| formula | space group | functional | remark | result | observed |
|---|---|---|---|---|---|
| fluorite CdF2 | - | HSE06 hybrid DFT | - | calculated direct band gap 5.73 eV | smallest direct gap 8.7 eV |
| Zr4BN3 | No. 221 | anisotropic Eliashberg theory in r2SCAN | - | T_c (anisotropic Eliashberg, r2SCAN) 6.0 K | - |
| ScAsS | No. 62 | r2SCAN+rVV10 | - | modulus of rigidity 64 GPa; Young modulus 159 GPa | - |
| Y2MgS3 | No. 164 | phonons alone in PBEsol, at 300 K | - | electron λ_mfp(300 K) 7.5 nm | - |
| Gd3YO6 | R-3 | Boltzmann equation in r2SCAN | without scattering by spins | κ_ph anisotropy (most conductive over least conductive direction) at T = 300 K in r2SCAN 1.1; lowest directional κ_L at 300 K (r2SCAN) 9.54 W/mK; r2SCAN BTE lattice thermal conductivity at 300 K, averaged over x, y and z 10.16 W/mK | - |
| TaVO4 | No. 109 | r2SCAN with the gap of HSE06, with independent particles | - | k_film(365 nm) 1.00; n (film, λ = 365 nm) 2.16 | - |
| PbY3N2 | No. 194 | r2SCAN meta-GGA | - | formation energy from the elements -1.51 eV per atom | - |
| olivine-type Mg2SiS4 | - | r2SCAN+rVV10 | - | cell volume per atom 19.8 Å³ per atom | - |